DFT results

| Formula | Space group | Theory | Result | observed |
|---|---|---|---|---|
| Au3Mg2Sc2 | R-3m | r2SCAN | Sc-site Vzz -2.34 ×10²¹ V/m²; asymmetry parameter of the electric field gradient at Sc 0.00; absolute value of eQV_zz/h at the scandium nucleus 12.5 MHz; highest nuclear quadrupole resonance frequency of scandium 2.67 MHz; Mg-site Vzz 0.94 ×10²¹ V/m²; asymmetry parameter of the electric field gradient at Mg 0.00 | - |
| In2Ni9Fe | P4/mmm | r2SCAN | μ_Fe 3.19 Bohr magnetons | - |
| LiNa2F3 | Immm | r2SCAN | valence-band separation Ev1 − Ev2 0.00 eV | - |
| cubic Gd2Ge2O7 | - | r2SCAN | energy separation to the next valence band of the same spin 0.16 eV | - |
| Be2AgCsF6 | C2/c | HSE06 | calculated smallest valence-to-conduction band separation at the same k-point 5.43 eV; calculated energy gap including spin-orbit interaction 5.32 eV | - |
| K2Mg(SO4)2·6H2O | P21/c | r2SCAN | elastic stiffness C11 38.5 GPa; elastic stiffness C12 20.4 GPa; elastic stiffness C13 21.1 GPa; elastic stiffness C22 43.9 GPa; elastic stiffness C23 15.5 GPa; elastic stiffness C33 46.8 GPa | - |
| Cs2LiCmI6 | Fm-3m | r2SCAN+rVV10 | absolute local spin moment on curium including SOC 6.64 Bohr magnetons; net μ_spin (SOC) 6.84 μB per formula unit | - |
| C13H15CuN3O5 | Pc | r2SCAN+rVV10 | minimum H–O interatomic distance 0.98 Å; minimum H–C interatomic distance 1.08 Å; minimum C–O interatomic distance 1.25 Å; minimum N–C interatomic distance 1.33 Å; smallest carbon–carbon separation d_min 1.39 Å; minimum Cu–O interatomic distance 1.95 Å | - |
| ZnNa2GeSe4 | I-4 | r2SCAN+rVV10 shifted to the HSE06 gap | index of refraction at 589 nm for light polarized perpendicular to the c-axis 2.51; nc(589 nm) 2.42 | - |
| Cu2CdGeTe2Se2 | C2 | r2SCAN+rVV10 | 4p orbital population per Ge atom (occupied states) 2.3; 5s orbital population per Te atom (occupied states) 1.8; centroid of the occupied Te 5s PDOS (E_VBM = 0) -11.76 eV; 5p orbital population per Te atom (occupied states) 4.6; centroid of the occupied Te 5p PDOS (E_VBM = 0) -3.24 eV; 4p orbital population per Se atom (occupied states) 4.7 | - |
| K4IBr2Cl | Imma | r2SCAN+rVV10 | minimum K–Br interatomic distance 3.22 Å; minimum K–Cl interatomic distance 3.24 Å; minimum K–I interatomic distance 3.38 Å | - |
| RuY5 | C2/m | r2SCAN | Bader volume averaged over Y sites 27.1 Å^3; Bader volume averaged over Ru sites 37.9 Å^3 | - |
| Ni2GeP | Pbcm | r2SCAN | interband ε2 at 0.5 eV 72; interband ε2 at 0.75 eV 33; interband ε2 at 1 eV 24; interband ε2 at 1.25 eV 21; interband ε2 at 1.5 eV 19; interband ε2 at 2 eV 16 | - |
| MnGaGe | P4/nmm | r2SCAN | mean net atomic charge of Mn from Bader analysis 0.45 e; mean net atomic charge of Ga from Bader analysis 0.13 e; mean net atomic charge of Ge from Bader analysis -0.58 e | - |
| LiN2H8B | Cc | HSE06 | calculated smallest valence-to-conduction band separation at the same k-point 7.64 eV; calculated energy gap including spin-orbit interaction 7.62 eV | - |
| Mg4Pd15Sn | P4/mmm | r2SCAN | Bader volume averaged over Mg sites 5.4 Å^3; Bader volume averaged over Pd sites 18.0 Å^3; Bader volume averaged over Sn sites 15.2 Å^3 | - |
| CaSr3P3 | P213 | HSE06 | calculated band gap 0.0 eV | - |
| Hf2TiNiRh2Al3 | Amm2 | r2SCAN | volume per atom 16 Å³ per atom | - |
| InScBi2O6 | R3 | r2SCAN | bulk-to-shear modulus ratio 2.37; longitudinal wave velocity 4.14 km/s; vt 2.15 km/s; mean sound speed 2.41 km/s; ΘD 296 K; lower limit of lattice thermal conductivity 0.80 W/(m K) | - |
| C5H7Cl2NO2 | P21/c | r2SCAN+rVV10 | volume per atom 11 Å³ per atom | volume = 11.33 Å³/atom (173 K, diffraction) |
| Al2La5Sb | I4/mcm | r2SCAN | product of resistivity and electron mean free path along the least favourable axis 44.4 ×10⁻¹⁶ Ω m²; transport spin polarization Pt 2 % | - |
| Ru2Sr3O9 | P-1 | r2SCAN | mean net atomic charge of Sr from Bader analysis 1.67 e; mean net atomic charge of Ru from Bader analysis 2.17 e; mean net atomic charge of O from Bader analysis -1.04 e | - |
| C14 Be2Cr | - | r2SCAN | magnetic moment per atom 0.0 Bohr magnetons per atom | - |
| VN3S2Cl2 | P-1 | r2SCAN with spin–orbit coupling | Eg (r2SCAN+SOC) 0.81 eV | - |